Computed values

compound	space group	system	theory	remark	volume [Å³/atom]	measured
In3Pt4Sn	I4/mmm, tetragonal	-	optPBE-vdW	-	18.8	-
KNbO3	P4mm	-	HSE06 hybrid DFT	-	12.9	volume 12.98 Å³/atom (diffraction)
Cu2MnS4Ti	Fmm2, orthorhombic	-	SevenNet-0+D3(BJ) (machine-learned potential)	-	18.4	-
ilmenite CdSnO3	R-3	-2% uniaxial strain along [11-20]	DFT-LDA	-	12.7	-
zinc telluride (ZnTe)	P63/mmc, hexagonal	started as Cmcm	r2SCAN meta-GGA	doubtful: it relaxed to a cell whose proportions differ from the given one's by over 8%	30.3	ZnTe (F-43m): volume 28.22 Å³/atom (diffraction)
PdSn3	Cmce	-1% biaxial strain in the (001) plane	SevenNet-0 (machine-learned potential)	-	23.6	unstrained PdSn3 (Cmce): volume 22.60 Å³/atom (diffraction)
ordered Sn0.2Ge0.8Se	Immm, orthorhombic	-	SevenNet-l3i5 (machine-learned potential)	-	24.0	-
Ni2In	Pnma	+1% uniaxial strain along [001]	DFT (PBEsol)	-	13.4	unstrained Ni2In (P63/mmc): volume 13.56 Å³/atom (diffraction)
TaWMo2C4	P3m1	+1% biaxial strain in the (0001) plane	MACE-MPA-0 (machine-learned potential)	-	10.7	-
C3Ge7Si2	Cm, monoclinic	-	DFT (PBEsol)	-	16.4	-
F2I4PbRb2	I4/mmm, tetragonal	-	DFT (PBEsol)	-	36.5	-
Mn2MoN	R3m, rhombohedral	+1% biaxial strain in the (11-20) plane	DFT (PBEsol)	-	10.5	-
CoOSc2	R-3m, rhombohedral	-1% uniaxial strain along [0001]	r2SCAN meta-GGA	-	13.5	-
MgAs4S8	P-1	-	rev-vdW-DF2	-	22.6	-
indium(II) selenide (InSe)	I4/mmm, tetragonal	+0.5% biaxial strain in the (001) plane	PET-OMat-S (machine-learned potential)	-	25.8	-
iron mononitride (FeN)	I4/mmm, tetragonal	-	DFT (PBEsol)	-	8.1	FeN (F-43m): volume 9.99 Å³/atom (diffraction)